DFT results

Calculations on monoclinic CsRbSiTe<sub>3</sub> (space group C2/m, No. 12) with r²SCAN+rVV10 yield a volume of 41.9 Å³/atom. With r2SCAN, we obtain for monoclinic O<sub>7</sub>Ta<sub>2</sub>Ti (space group C2/c, No. 15) a volume of 11.4 Å³/atom. Calculations on orthorhombic Ba<sub>2</sub>P<sub>3</sub>Ta (space group Cmcm, No. 63) with r2SCAN yield a volume of 27.3 Å³/atom. Calculations on LiSmS2 (space group C2/m) with r²SCAN+rVV10 yield a volume of 21.2 Å³/atom. With r2SCAN, we obtain for RbNb5O13 (space group Immm) a volume of 15.9 Å³/atom. Experiment gives AsRhTi (Pnma) a volume of 14.88 Å³/atom (diffraction). Calculations on orthorhombic AsRhTi (space group Pnma, No. 62) with r2SCAN yield a volume of 14.9 Å³/atom. With HSE06, we obtain for orthorhombic Ge<sub>2</sub>MgO<sub>5</sub> (space group Cmcm, No. 63) a volume of 10.5 Å³/atom. Calculations on orthorhombic C<sub>2</sub>SiTh (space group P2<sub>1</sub>2<sub>1</sub>2<sub>1</sub>, No. 19) with r2SCAN yield a volume of 14.0 Å³/atom. With r2SCAN, we obtain for triclinic O<sub>17</sub>V<sub>7</sub>Zn (space group P-1, No. 2) a volume of 14.2 Å³/atom. Calculations on tetragonal AsMo<sub>2</sub>SnV<sub>3</sub>W<sub>11</sub> (space group I4mm, No. 107) with r2SCAN yield a volume of 16.0 Å³/atom. Calculations on hexagonal AlLa<sub>3</sub>N (space group P6<sub>3</sub>/mmc, No. 194) with r2SCAN yield a volume of 26.6 Å³/atom. Calculations on monoclinic B<sub>3</sub>BeLaO<sub>7</sub> (space group Pc, No. 7) with HSE06 yield a volume of 8.4 Å³/atom. With r²SCAN+rVV10, we obtain for monoclinic CuInMg<sub>2</sub>Se<sub>4</sub> (space group Cm, No. 8) a volume of 25.1 Å³/atom. With r2SCAN, we obtain for orthorhombic Ni<sub>3</sub>PdSe<sub>2</sub> (space group Pmma, No. 51) a volume of 14.2 Å³/atom. With PBEsol, we obtain for Cu34Ga11Al6 (space group R3m) a volume of 12.5 Å³/atom. Calculations on rhombohedral Ag<sub>3</sub>LiO<sub>12</sub>Ta<sub>4</sub> (space group R3, No. 146) with r2SCAN yield a volume of 11.9 Å³/atom. Calculations on ScTi8B18 (space group P6/mmm) with r2SCAN yield a volume of 8.7 Å³/atom. Calculations on orthorhombic Hf<sub>2</sub>LuNO<sub>4</sub> (space group Cmcm, No. 63) with HSE06 yield a volume of 14.3 Å³/atom. When CaSiSr (Pnma) is measured, the volume is 30.63 Å³/atom (diffraction). Calculations on orthorhombic CaSiSr (space group Pnma, No. 62) with r2SCAN yield a volume of 30.2 Å³/atom. With r2SCAN, we obtain for hexagonal CNTi<sub>2</sub> (space group P6<sub>3</sub>/mmc, No. 194) a volume of 10.0 Å³/atom. Calculations on monoclinic Hf<sub>2</sub>Te (space group C2/m, No. 12) with PBEsol yield a volume of 25.2 Å³/atom. Calculations on triclinic LiNb<sub>6</sub>O<sub>12</sub> (space group P-1, No. 2) with r2SCAN yield a volume of 11.3 Å³/atom. Calculations on rhombohedral IrLa<sub>3</sub>O<sub>6</sub> (space group R-3c, No. 167) with HSE06 yield a volume of 14.9 Å³/atom. Calculations on orthorhombic Be<sub>3</sub>N<sub>3</sub>OP (space group Cmc2<sub>1</sub>, No. 36) with r²SCAN+rVV10 yield a volume of 7.6 Å³/atom.